Calculated properties

TiHf2Se3Te3 (space group P3m1)
functional: DFT-r2SCAN
remark: doubtful: it includes the strain energy of another functional's geometry
E_f: -1.21 eV/atom

TiSeS4 (space group P2/m), (100) in-plane biaxial strain of -3.6%
functional: r²SCAN0
computed E_g: 1.74 eV

Ni7Mo (space group Fm-3m)
functional: DFT-HSE06
remark: doubtful: the run may have ended in a false, metastable or unconverged electronic or spin state
N(E) within ~0.2 eV of E_F: 0.610 states/eV per atom
spin polarization near the Fermi level: -5.79 %
highest spin moment of any atom: 1.194 μB

NbTlBa2O6 (space group R-3), uniaxial strain ∥ [0001]: +0.8%
functional: DFT-r2SCAN
average electron effective mass: 0.35 mₑ

AlIn5P3Sb3 (space group P3m1)
functional: DFT-r2SCAN
G_VRH: 27.51 GPa
Young's modulus (Voigt–Reuss–Hill average): 70.74 GPa
elastic constant C11: 95.34 GPa
elastic constant C12: 36.91 GPa
elastic constant C13: 30.35 GPa
elastic constant C33: 109.7 GPa

Al3Sc6Cd2Mg (space group C2/m)
functional: DFT-r2SCAN
compression modulus: 74 GPa

VTiN2 (space group C2/m), uniaxial strain ∥ [001]: +1.5%
functional: GFN1-xTB (tight binding)
strain energy: 0.790 meV atom⁻¹
longitudinal stress in uniaxial tension (+) or compression (−): 2.400 GPa

Co2SnSeS2 (space group C2/m)
functional: PET-OMat-S (machine-learned potential)
cell volume per atom: 17.3 Å³ per atom

TlAlAu2Ti2 (space group P-4m2)
functional: DFT-r2SCAN
compression modulus: 121 GPa

Ho2CN2O2 (space group P-3m1)
functional: SevenNet-0 (machine-learned potential)
cell volume per atom: 14.0 Å³ per atom

In4Ni4Ru3FeMn4 (space group P-43m)
functional: DFT-HSE06
net magnetization: 1.38 Bohr magnetons per atom

TiV3Cr8 (space group P-4m2)
functional: DFT-PBEsol
N(E) within ~0.4 eV of E_F: 1.082 states/eV per atom

VHfO4 (space group C2/m), ε_biax = +2.4% in the (001) plane, all other strains zero
functional: DFT-HSE06
mean nearest-neighbour (NN) spacing: 1.902 angstrom
minimum distance from V to its nearest neighbors: 1.662 angstrom
d_max from V to its first coordination shell: 1.662 angstrom

GdC2 (space group C2/m)
functional: DFT-r2SCAN
E_f: -0.40 eV/atom
observed: GdC2 (I4/mmm): formation enthalpy = -25 kcal/mol (298 K)

Zn2Hg2CdS5 (space group R3m)
functional: SevenNet-l3i5 (machine-learned potential)
G_VRH: 16.96 GPa
Young's modulus (Voigt–Reuss–Hill average): 46.20 GPa
elastic constant C11: 79.29 GPa
elastic constant C12: 42.64 GPa
elastic constant C13: 40.00 GPa
elastic constant C33: 101.7 GPa

Ba2MgN6Si6O6 (space group R-3)
functional: DFT-r2SCAN
cell volume per atom: 13.6 Å³ per atom

kesterite-type SnZnCu2Se4
functional: PBEsol+D3(BJ)
cell volume per atom: 22.7 Å³ per atom
observed: SnZnCu2Se4 (I-42m): volume = 22.93 Å³/atom (diffraction)

ZnRu2W (space group P4/mmm)
functional: DFT-PBEsol
E_f: -0.08 eV/atom

IrSbTe (space group P213), +2% biaxial strain in the (111) plane, other dimensions held
functional: TM
hole conductivity effective mass (directional harmonic mean): 0.279 mₑ

Al5GaAs4Sb2 (space group P3m1)
functional: MACE-MPA-0 (machine-learned potential)
elastic constant C44: 25.20 GPa
Poisson's ratio (Voigt–Reuss–Hill average): 0.312
empirically predicted hardness H_V: 4.344 GPa
v_L (polycrystal): 5.093 km/s
speed of sound (shear waves, polycrystal): 2.662 km/s
Debye temperature from elastic constants: 301.3 K

YLi2AsO4 (space group P2/m)
functional: DFT-r2SCAN
cell volume per atom: 11.3 Å³ per atom

Pt7Co (space group Fm-3m), ε_biax = +2% in the (001) plane, all other strains zero
functional: HISS
computed E_g: 0.00 eV

MoSe2 (space group P21/m)
functional: rev-vdW-DF2
remark: doubtful
N(E) within ~0.2 eV of E_F: 0.228 states/eV per atom

ScO2 (space group I41/amd)
functional: DFT-r2SCAN
cell volume per atom: 13.9 Å³ per atom